Simulation summary

| formula | symmetry | case | theory | remark | result | experiment |
|---|---|---|---|---|---|---|
| La2YAl3O9 | P-3m1 | - | DFT-r2SCAN | - | mean atomic volume 11 Å3/atom | - |
| T′-praseodymium cuprate | I4/mmm | (001) in-plane biaxial strain of -0.5% | DFT-PBE | - | unit-cell parameter a 3.950 Å; cell length c 11.96 Å; ρ_calc 7.284 g/cm³; average nearest-neighbor distance ⟨d_NN⟩ 2.182 Å; minimum first-shell coordination distance d_min of Cu 1.975 Å; first-shell Cu bond distance (max.) 1.975 Å | unstrained Pr2CuO4 (tetragonal, I4/mmm): a = 3.95, c = 12.17 Å |
| WAl2 | Cmmm | - | DFT-r2SCAN | - | mean atomic volume 15 Å3/atom | - |
| Ag2CoSnO4 | Pc | - | PBE+U | - | mean atomic volume 16 Å3/atom | - |
| Ti2Ni2AlP | R3m | - | GW (G₀W₀@PBE) | - | calculated energy band gap 0.8 eV | - |
| ordered AlSb0.5As0.5 | P-4m2 | - | DFT-PBE | - | mean atomic volume 27 Å3/atom | - |
| B2NAs | P-4m2 | - | MACE-MPA-0 (machine-learned potential) | doubtful: it relaxed to a cell whose proportions differ from the given one's by over 8% | formation energy 0.1 eV per atom | - |
| alpha-GeTe | R3m | +1.2% uniaxial strain along [0001] | RPBE | - | mean atomic volume 30 Å3/atom | unstrained GeTe (Fm-3m): volume = 27.16 Å³/atom (diffraction) |